Simulation summary

## orthorhombic ordered Ge0.125Si0.875 (Cmm2, no. 35)
PBEsol on HSE06 bands + spin-orbit coupling results
directionally averaged electron mobility at 300 K: 4671 cm2/V·s
μp at 300 K (isotropic average): 1141 cm2/V·s

## monoclinic Ba3Rh6Zn2Cd (C2/m, no. 12)
DFT-PBEsol results
remark: doubtful: it relaxed to a cell whose proportions differ from the given one's by over 8%
computed energy gap: 0.00 eV

## hexagonal Hf2ZrNbN4 (P-6m2, no. 187)
TM results
formation energy from the elements: -1.68 eV/atom

## orthorhombic LuHf2Ir3Co3In3 (Imm2, no. 44)
DFT-r2SCAN results
remark: not the ground state
electronic DOS in a window of about ±0.4 eV centered on the Fermi energy: 0.403 states/eV per atom
spin polarization near the Fermi level: 22.26 %
highest phonon frequency at q = 0 for the cell used in the calculation: 202.6 1/cm
largest local magnetic moment (spin contribution): 1.324 μ_B
mixing energy relative to LuIrCoIn and HfIrCoIn in the F-43m structure: -25.33 meV/atom

## orthorhombic aluminum monosulfide (Pnnm, no. 58)
DFT-r2SCAN results
cell volume per atom: 23.1 Å³/atom

## orthorhombic RbKAuAs (Ama2, no. 40), at p = 1.5 GPa
DFT-r2SCAN results
remark: doubtful
orientationally averaged electronic relative permittivity εr,∞: 6.473
zero-frequency electronic refractive index (directional average): 2.544

## trigonal Ti2Sn3S10 (P-3m1, no. 164)
optB88-vdW results
remark: doubtful: it includes the strain energy of another functional's geometry
formation energy from the elements: -0.89 eV/atom

## Ca2Ag3 (Immm), on the lattice of Ca2Pd3
DFT-PBEsol results
electrical resistivity at 300 K: 15.3 uOhm cm

## monoclinic ordered Sn0.5Si2.5As4 (Pm, no. 6)
PET-MAD-S 1.6 (machine-learned potential) results
formation energy from the elements: 0.11 eV/atom

## trigonal NiCuSn2 (P-3m1, no. 164)
DFT-r2SCAN results
cell volume per atom: 17.7 Å³/atom

## CoPdCu2N (P4/mmm), -4.5% biaxial strain in the (001) plane
DFT-r2SCAN results
remark: doubtful; without LO-TO splitting
highest Γ-point phonon frequency: 717 1/cm

## AlN (F-43m), at 3 GPa
DFT-r2SCAN results
cell volume per atom: 10.3 Å³/atom
lab value: AlN (P63mc) at ambient pressure: volume = 10.43 Å³/atom (diffraction)

## trigonal RaMgPH (P3m1, no. 156), under biaxial strain of -1% in the (0001) plane
DFT-r2SCAN results
ΔE vs. the undeformed cell: 1.643 meV/atom
average in-plane stress (tensile positive): -1.167 GPa

## monoclinic HfMoS4 (Pm, no. 6)
r2SCAN+D3(BJ) results
mean bond length between the Hf site and its 6 nearest neighbours: 2.526 Å

## trigonal CsTiO6I (P312, no. 149)
r2SCAN+D3(BJ) results
lowest zone-center optical phonon frequency (negative if imaginary): 58.67 1/cm
orientationally averaged electronic relative permittivity εr,∞: 3.331
zero-frequency electronic refractive index (directional average): 1.825
linear birefringence (e-ray index minus o-ray index): -0.334

## Ca2Rh3Mg (R-3m)
rVV10 results
cell volume per atom: 19.2 Å³/atom

## Ti2RhNi (P4/mmm), on the lattice of Sc2RhNi
DFT-HSE06 results
remark: without LO-TO splitting
highest Γ-point phonon frequency: 249 1/cm

## tetragonal BaLaO2Cl (P4mm, no. 99)
BLYP results
cell volume per atom: 27.3 Å³/atom

## tetragonal Tl2SBr5Cl (I4mm, no. 107)
LAK results
cell volume per atom: 30.7 Å³/atom

## trigonal Cd2ZnSe3 (P3m1, no. 156)
DFT-HSE06 results
computed Eg^dir: 1.623 eV
lab value: Cd2ZnSe3 (alloy, P63mc): band gap = 1.99 eV (295 K, photoluminescence)

## orthorhombic Zr2VN3 (Immm, no. 71)
DFT (LDA) results
remark: doubtful: it includes the strain energy of another functional's geometry
formation energy from the elements: -2.05 eV/atom

## HgCPN (P21/m)
r2SCAN+rVV10 results
formation energy from the elements: 0.30 eV/atom

## delafossite CuAlO2 (R-3m), +0.5% biaxial strain in the (10-10) plane
PET-OMat-S (machine-learned potential) results
lowest zone-center optical phonon frequency (negative if imaginary): 147.6 1/cm
average lattice thermal conductivity at 300 K: 46.27 W/m-K
300 K lattice thermal conductivity (LTC) transverse to the c axis: 40.23 W/m-K
c-axis component of the lattice thermal conductivity tensor at 300 K: 58.35 W/m-K
average κL at 300 K (isotopically pure): 46.81 W/m-K
lab value: unstrained CuAlO2 (delafossite, R-3m): thermal conductivity = 3.5 W/(m K) (298 K, bulk material), thermal conductivity = 3.5 W/(m K) (298 K)

## monoclinic PtPd4Bi (C2/m, no. 12)
optB86b-vdW results
electronic DOS in a window of about ±0.4 eV centered on the Fermi energy: 0.776 states/eV per atom